{"compound": "GeTi3O8", "space_group": "Cmmm, no. 65", "method": "PBE", "average electron effective mass [m₀]": 0.86}
{"compound": "ZrS2", "system": "sheet, +4% uniaxial strain along a shortest lattice vector", "method": "PET-MAD-S 1.6+D3(BJ) (machine-learned potential)", "E(ε) − E(0) [meV per atom]": 13.83, "in-plane uniaxial stress (+ tensile, − compressive) [N/m]": 2.775}
{"compound": "Al6P4AsSb", "space_group": "Cm, no. 8", "method": "PBE", "calculated bandgap energy [eV]": 0.68}
{"compound": "nickelous oxide", "system": "atomically thin sheet, +1.5% biaxial strain in its plane", "method": "PBEsol", "D(E) averaged from about 0.2 eV below to about 0.2 eV above EF [states/eV per atom]": 0.694, "DOS spin polarization near EF [%]": -43.10, "largest local spin magnetic moment μ_spin [μ_B]": 0.889, "E(ε) − E(0) [meV per atom]": 10.73, "average in-plane stress (tensile positive) [N/m]": 3.093}
{"compound": "MgZnNF", "space_group": "P-6m2, no. 187", "method": "PET-MAD-S 1.6+D3(BJ) (machine-learned potential)", "atomic volume [Å^3/atom]": 11.7}
{"compound": "B2PN", "system": "atomically thin sheet, +1.5% biaxial strain in its plane", "method": "WC", "remark": "without LO-TO splitting", "highest Γ-point phonon frequency [cm⁻¹]": 1182}
{"compound": "Ta2Nb3C5", "space_group": "Immm, no. 71", "system": "-0.75% uniaxial strain along [100]", "method": "PBEsol", "calculated bandgap energy [eV]": 0.00}
{"compound": "HfVTi2O8", "space_group": "P422, no. 89", "method": "PBE", "formation energy from the elements [eV atom⁻¹]": -2.82}
{"compound": "Ga4AlAs4Sb", "space_group": "Imm2", "system": "-3.6% uniaxial strain along [001], other dimensions held", "method": "GW (G₀W₀@PBEsol)", "calculated bandgap energy [eV]": 0.98}
{"compound": "HfTiNb2Si4", "space_group": "Pm, no. 6", "system": "-0.75% biaxial strain in the (100) plane", "method": "PBEsol", "atomic volume [Å^3/atom]": 15.2}
{"compound": "CdZnS2", "space_group": "P-4m2, no. 115", "system": "P222 order", "method": "HSE06@PBE", "calculated bandgap energy [eV]": 2.35}
{"compound": "SrHfCu8Ge2", "space_group": "Cmmm, no. 65", "method": "PET-OMAD-S (machine-learned potential)", "atomic volume [Å^3/atom]": 14.5}
{"compound": "Sr2TiFeO6", "space_group": "Fm-3m, no. 225", "system": "on the lattice of Sr2HfFeO6", "method": "PBEsol", "calculated bandgap energy [eV]": 0.00}
{"compound": "CaHfNi2C2", "space_group": "P-4m2", "system": "-3% biaxial strain in the (001) plane", "method": "PET-OMat-S (machine-learned potential)", "E(ε) − E(0) [meV per atom]": 29.75, "direction-averaged in-plane stress σip (positive for tension) [GPa]": -11.23}
{"compound": "alpha-sodium manganese(III) oxide", "space_group": "C2/m, no. 12", "method": "revPBE+U", "remark": "not the ground state", "largest local spin magnetic moment μ_spin [μ_B]": 3.656, "experiment": "ordered moment 2.92 μB (for Mn, neutron powder diffraction)"}
{"compound": "Sn3C2Ge", "space_group": "I-4m2, no. 119", "method": "PBE", "remark": "doubtful", "D(E) averaged from about 0.2 eV below to about 0.2 eV above EF [states/eV per atom]": 0.123}